Computed values

At the vdW-DF-cx level, GeS2-II shows a bulk modulus B of 26 GPa. Experiment gives GeS2 (amorphous) a bulk modulus of 13.5 GPa.

According to PBE+D4, CdZnO2 in P3m1 has a bulk modulus B of 108 GPa.

According to PET-OMat-S+D3(BJ) (machine-learned potential), Ge5SiN8 in R-3m has a bulk modulus B of 227 GPa.

At the SevenNet-l3i5+D3(BJ) (machine-learned potential) level, YScF6 in P-3m1 shows a bulk modulus B of 95 GPa.

At the r2SCAN level, NbN in Fm-3m shows a bulk modulus B of 325 GPa. Experiment gives NbN (Fm-3m) a bulk modulus of 319 GPa (on a polycrystal).

According to SevenNet-l3i5 (machine-learned potential), Ge2SnTiO6 in P4/mmm has a bulk modulus B of 186 GPa.

At the SevenNet-l3i5 (machine-learned potential) level, TiCuBi in P63/mmc (remark: doubtful: it relaxed to a cell whose proportions differ from the given one's by over 8%) shows a bulk modulus B of 101 GPa.

At the PBE level, hcp Fe (remark: doubtful) shows a bulk modulus B of 290 GPa. As measured, Fe (Im-3m) has a bulk modulus of 170 GPa (isothermal).

At the PBE level, K8Te3Se in Pm-3m shows a bulk modulus B of 14 GPa.

According to WC, fcc Ni has a bulk modulus B of 211 GPa. Experiment gives Ni (Fm-3m) a bulk modulus of 186 GPa (isothermal).

According to revPBE, B2 RuAl has a bulk modulus B of 196 GPa. Measurements on it find a bulk modulus of 208 GPa (polycrystal, experimental column of Table 8).

At the r2SCAN level, Cd2GaTaAs4 in Pmm2 shows a bulk modulus B of 62 GPa.

According to PET-OMat-S (machine-learned potential), VTaO4 in Pnc2 has a bulk modulus B of 192 GPa.

At the PET-OMat-S (machine-learned potential) level, LiMgPdCd in F-43m shows a bulk modulus B of 65 GPa.

According to PET-MAD-S 1.6 (machine-learned potential), Zn5STe4 in R3m has a bulk modulus B of 51 GPa.

According to PBE, WReO6 in P4/mmm has a bulk modulus B of 238 GPa.

According to PET-OMat-S (machine-learned potential), TiCo6Ge3Si3 in P6mm has a bulk modulus B of 184 GPa.

At the PET-OMAD-S (machine-learned potential) level, K4PbTe3 in I4/mcm shows a bulk modulus B of 18 GPa.

At the MACE-MPA-0 (machine-learned potential) level, GaAlBi2 in Pmc21 shows a bulk modulus B of 44 GPa.

According to MACE-MPA-0 (machine-learned potential), L12 PdCo3 has a bulk modulus B of 188 GPa.

According to r2SCAN, InGaAlSb3 in P63mc has a bulk modulus B of 50 GPa.

According to PBE, NaLiV2O4 in P-3m1 has a bulk modulus B of 161 GPa.

According to LDA, ScAlSb2 in P3m1 has a bulk modulus B of 50 GPa.

At the PET-OMat-S+D3(BJ) (machine-learned potential) level, GaAlP2 in R3m shows a bulk modulus B of 85 GPa.